Calculated properties

With SevenNet-0 (machine-learned potential), we obtain for ZrSiC2 (P63mc) an energy of formation of -0.17 eV/atom.
Calculations on Ge₅Si₂C₃ (R3m) with PBE+D3(BJ) (remark: doubtful: it includes the strain energy of another functional's geometry) yield an energy of formation of 0.51 eV/atom.
With SevenNet-l3i5 (machine-learned potential), we obtain for TaNbAsP (Cm) (-2.25% biaxial strain in the (010) plane) an energy relative to the unstrained cell of 13.89 meV/atom and a mean in-plane stress, positive in tension of -5.885 GPa.
With PBE, we obtain for K₂AgTiF₆ (Fm-3m) (remark: doubtful: the cells may be in different spin or electronic states, so their differences needn't come from the stated change) an energy of formation of -2.63 eV/atom.
With PBEsol, we obtain for SrPt₃O₆ (Cmmm) (on the lattice of CaPt3O6) a calculated band gap of 0.00 eV.
Measurements on LaFeO3 (Pnma) find an ordered moment of 4.6 μB (for Fe). With LDA, we obtain for lanthanum ferrite (Pm-3m) a density of states within about 0.2 eV of the Fermi level of 0.512 states/eV per atom, a spin polarisation near the Fermi level of -66.43 % and a largest spin moment on one atom of 2.209 μB.
Calculations on Hg₂Cd (I4/mmm) with PBE (remark: doubtful) yield a mean distance to the nearest neighbour of 3.137 Å.
Calculations on a nanosheet of ScAsSe₂Te with PBEsol (remark: without LO-TO splitting) yield a top optical phonon of 280 cm-1.
With r²SCAN, we obtain for tantalum digermanide (P6₂22) (-0.5% uniaxial strain along [0001]) a density of states within about 0.2 eV of the Fermi level of 0.337 states/eV per atom, an energy relative to the unstrained cell of 0.562 meV/atom and a uniaxial stress, positive in tension of -2.066 GPa.
With rSCAN, we obtain for zinc-blende SiGe a shear modulus (Hill average) of 63.55 GPa, a Young's modulus (Hill average) of 152.6 GPa, an elastic constant C11 of 149.0 GPa, an elastic constant C12 of 52.89 GPa and an elastic constant C44 of 76.61 GPa.
With SevenNet-0 (machine-learned potential), we obtain for LiGaSSe (I2₁2₁2₁) a volume of 22.3 Å³/atom.
With PBEsol, we obtain for CdZn3S3Se (P3m1) (+1.5% biaxial strain in the (0001) plane) a lattice constant a of 3.967 Å, a lattice constant c of 12.78 Å, a density of 4.611 g/cm³, a mean distance to the nearest neighbour of 2.373 Å, a shortest distance from S to its first shell of neighbours of 2.318 Å and a longest distance from S to its first shell of neighbours of 2.520 Å.
In experiments on unstrained SiO2 (P3221), the volume is 12.55 Å³/atom (diffraction). Calculations on alpha-quartz silica (-3% biaxial strain in the (0001) plane) with non-SCC DFTB (tight binding) yield a volume of 11.6 Å³/atom.
With LDA, we obtain for Ga₅InAs₆ (P3m1) a volume of 23.4 Å³/atom.
Calculations on InGa₂AlSe₆ (Cm) with PBE yield a mean distance from the Se site to its first shell of neighbours of 2.561 Å.
With GFN1-xTB (tight binding), we obtain for Co3PtSi4 (R3) a volume of 12.6 Å³/atom.
Experimentally, unstrained AgAl (R-3m) has a volume of 17.18 Å³/atom (diffraction). Calculations on AgAl (P-6m2) (+1% biaxial strain in the (0001) plane) with TPSS yield a volume of 16.6 Å³/atom.
Calculations on Sn₂GeSi (P3m1) (+1% uniaxial strain along [0001]) with PBE yield a volume of 29.0 Å³/atom.
With r²SCAN, we obtain for Ba₃ZrTi₂O₉ (P4/mmm) a lattice constant a of 4.084 Å, a lattice constant c of 12.15 Å, a density of 6.085 g/cm³, a mean distance to the nearest neighbour of 2.171 Å, a shortest distance from Zr to its first shell of neighbours of 2.042 Å and a longest distance from Zr to its first shell of neighbours of 2.152 Å.
Calculations on NiAuSn₈ (C222) with PBE (remark: doubtful: it includes the strain energy of another functional's geometry) yield an energy of formation of -0.07 eV/atom.
With PBE, we obtain for rutile-type zirconia (P4₂/mnm) (+3.6% biaxial strain in the (001) plane) a lowest optical phonon at the zone centre (negative if imaginary) of 112.1 cm⁻¹.
Calculations on In2GaAs3 (I-4m2) (+2.4% biaxial strain in the (001) plane) with PBE+D3(BJ) yield an energy relative to the unstrained cell of 6.797 meV/atom and a mean in-plane stress, positive in tension of 1.743 GPa.
With PBE, we obtain for CaMgRb₂F₆ (Fm-3m) (+1% uniaxial strain along [001]) a density of 3.604 g/cm³, a mean distance to the nearest neighbour of 2.264 Å, a shortest distance from F to its first shell of neighbours of 2.033 Å, a longest distance from F to its first shell of neighbours of 2.291 Å and a mean transverse strain of -0.220 %.
With PBE+D3(BJ), we obtain for K₂TlIn (F-43m) a density of states within about 0.2 eV of the Fermi level of 0.197 states/eV per atom, a mean Fermi velocity of 6.035 10⁵ m/s, a shear modulus (Hill average) of 9.84 GPa, a Young's modulus (Hill average) of 24.59 GPa, an elastic constant C11 of 26.73 GPa and an elastic constant C12 of 11.21 GPa.
With vdW-DF-cx, we obtain for Sr₂Hg₄CdIn (R-3m) a calculated band gap of 0.00 eV.
Calculations on NbWTa₂S₃Te₃Se₂ (P3m1) with r²SCAN yield a calculated band gap of 0.00 eV.
Calculations on ZrTiH₂ (Pm) (+1.5% biaxial strain in the (001) plane) with MS2 yield a calculated band gap of 0.00 eV.
Calculations on Nb2Se3Te (P3m1) (P3m1 order with 20% unlike pairs) with r2SCAN+rVV10 yield a density of states within about 0.4 eV of the Fermi level of 0.702 states/eV per atom.
Calculations on CaHfAsBr (Pmm2) with PBEsol yield a volume of 22.4 Å³/atom.
Calculations on Al₃InSb₂As₂ (Pmm2) with PBEsol yield a lowest optical phonon at the zone centre (negative if imaginary) of 45.41 cm⁻¹.
Measurements on Pd3Fe (Pm-3m) find a bulk modulus of 183 GPa (atomically ordered cubic (Cu3Au type), high-pressure powder neutron diffraction). With PET-OMat-S (machine-learned potential), we obtain for L12 Pd3Fe (Pm-3m) a bulk modulus of 145 GPa.
Calculations on Na4CoAl2O6 (Pnnm) with r²SCAN yield a net moment of 0.23 μB/atom.